formula, symmetry, system, theory, remark, result, observed
diamond cubic Si, Fd-3m, -, GFN1-xTB (tight binding), -, cell volume per atom 22.0 Å3/atom, "volume = 20.02 Å³/atom (298 K, diffraction)"
elpasolite Cs2NaBiF6, Fm-3m, on the lattice of Cs2NaYF6, PBE, -, mean NN distance 2.476 Å; mean Bi-site bond distance (CN = 6) 2.278 Å, -
cubic SrRuO3, -, -, r²SCAN, doubtful, formation energy per atom -2.03 eV per atom, -
MoTe4Br, -, isolated sheet, r²SCAN, without LO-TO splitting, highest-frequency Γ mode without LO–TO splitting 279 1/cm, -